DD-RSH-CAM with spin-orbit coupling run on NaGe3P3 (Pmc21, orthorhombic), based on the r2SCAN crystal structure finished: calculated smallest direct band-gap energy Eg,dir = 2.21 eV
MS2 run on layered LiVO2 finished: atomic volume = 8.8 A^3/atom
revTPSS run on β-HfB2O5 finished: elastic modulus C33 = 440 GPa, elastic modulus C44 = 151 GPa, elastic modulus C66 = 135 GPa
rev-vdW-DF2 run on marcasite-type ruthenium diantimonide finished: lattice parameter a = 5.995 Å, lattice constant b = 6.726 Å, lattice constant c = 3.213 Å [measured: a = 5.951, b = 6.674, c = 3.179 Å (X-ray diffraction, on the paper's own axes)]
vdW-DF3-opt2 run on pyrite-type osmium ditelluride finished: atomic volume = 22.3 A^3/atom [measured: volume = 21.81 Å³/atom (diffraction)]
rVV10 run on NaCl-type barium selenide finished: atomic volume = 36.9 A^3/atom [measured: volume = 35.94 Å³/atom (diffraction)]
B3LYP run on ZnSe (zinc selenide) finished: total (electronic + ionic) dielectric constant = 9.9 [measured: static permittivity = 9.2 (zincblende)]
MS2 run on YCo3B2 (P6/mmm, hexagonal) finished: formation energy per atom = -0.37 eV per atom
HSE06+D3 run on sulvanite Cu3NbSe4 (P-43m) finished: lattice parameter a = 5.559 Å [measured: a = 5.638 Å (X-ray diffraction)]
optB86b-vdW run on Cu4O3 (I41/amd) finished: atomic volume = 12.1 A^3/atom [measured: volume = 12.09 Å³/atom (diffraction)]
revPBE run on yellow-phase cesium tin iodide finished: lattice parameter a = 11.584 Å, lattice constant b = 4.914 Å, lattice constant c = 18.377 Å [measured: a = 10.35, b = 4.763, c = 17.684 Å (300 K, X-ray diffraction, on the paper's own axes)]
HSE06 run on beryllonite (sodium beryllium phosphate) (P21/c, monoclinic) finished: calculated smallest direct band-gap energy Eg,dir = 7.59 eV
PBE0 run on geikielite (magnesium titanate) (remark: the highest polar mode's) finished: νTO(Γ) = 729 cm^-1
PBE run on γ′-Ni3Al (Pm-3m) finished: orientation-averaged shear modulus G = 87.8 GPa, orientation-averaged Young's modulus = 227 GPa, effective isotropic Poisson ratio = 0.293, elastic modulus C11 = 246 GPa, elastic modulus C12 = 150 GPa, elastic modulus C13 = 150 GPa [measured: shear modulus = 77.8 GPa (L1_2), Young's modulus = 203.1 GPa (cubic L12, ceramic, 300 K), Poisson's ratio = 0.308 (γ', polycrystalline average), C11 = 224.3 GPa (cubic, single crystal), C12 = 148 GPa (L1_2, single crystal, 298 K)]
RPBE run on rock-salt RbBr (Fm-3m) finished: frequency of the highest optical mode at Γ with LO–TO splitting = 107 cm^-1, long-wavelength LO phonon frequency ωLO = 107 cm^-1 [measured: zone-centre LO phonon = 127 cm⁻¹ (infrared reflectivity oscillator fit)]
r2SCAN0 run on spinel cadmium indium sulfide finished: formation energy per atom = -0.88 eV per atom
PBEsol run on HoCoO3 (holmium cobaltite) (Pnma, orthorhombic) finished: atomic volume = 9.9 A^3/atom [measured: volume = 10.27 Å³/atom (diffraction)]
vdW-DF-cx run on Li2B4O7 (lithium tetraborate) (I41cd, tetragonal) finished: formation energy per atom = -2.49 eV per atom [measured: formation enthalpy = -3374.4 kJ/mol (tetragonal, 298 K)]
r2SCAN+D3 run on wittichenite (BiCu3S3) (remark: the highest polar mode's) finished: νTO(Γ) = 358 cm^-1
PBE run on trigonal Te (P3121) finished: calculated smallest direct band-gap energy Eg,dir = 0.22 eV [measured: band gap = 0.33 eV (hexagonal)]
r2SCANh run on berndtite (tin disulfide) (P-3m1, trigonal), geometry: r2SCAN-rVV10 finished: calculated VBM–CBM gap = 2.33 eV [measured: band gap = 2.22 eV (single crystal, n-type, grown by chlorine vapor transport)]
HSE06+D3 run on Na2CdSnS4 (C2, monoclinic) finished: calculated smallest direct band-gap energy Eg,dir = 3.08 eV
LC-ωPBE run on NaCl-type thulium monotelluride, 4f electrons not frozen in the core, structure relaxed with r2SCAN+U finished: calculated VBM–CBM gap = 5.00 eV [measured: band gap = 0.35 eV (optical)]
BEEF-vdW, with its ensemble's spread run on HfAu (P4/nmm, tetragonal) finished: formation energy per atom = -0.49 eV per atom
PBEsol run on K3Ta2AsSe11 (Cc) finished: atomic volume = 27.2 A^3/atom [measured: volume = 27.78 Å³/atom (diffraction)]
r2SCAN run on YSi2 (yttrium disilicide) (P6/mmm, hexagonal) finished: cohesion energy = 5.03 eV per atom
BLYP run on Cs2Hg3S4 (Ibam) finished: formation energy per atom = -0.50 eV per atom
G0W0@PBE run on Cs2CuNbSe4 (Fddd), on the r2SCAN+rVV10 structure finished: calculated smallest direct band-gap energy Eg,dir = 3.16 eV
B3LYP run on CsB3O5 (cesium triborate) (P212121, orthorhombic), based on the r2SCAN crystal structure finished: calculated VBM–CBM gap = 7.50 eV [measured: optical gap = 7.42 eV (absorption edge)]
B3LYP run on BiCuOSe (P4/nmm) finished: elastic modulus C33 = 99.4 GPa, elastic modulus C44 = 5.7 GPa, elastic modulus C66 = 38.0 GPa
vdW-DF3-opt2 run on L12 LuPd3 finished: atomic volume = 16.6 A^3/atom [measured: volume = 16.43 Å³/atom (diffraction)]
BEEF-vdW run on B2 MgAg (Pm-3m, cubic) finished: atomic volume = 19.1 A^3/atom [measured: volume = 18.16 Å³/atom (diffraction)]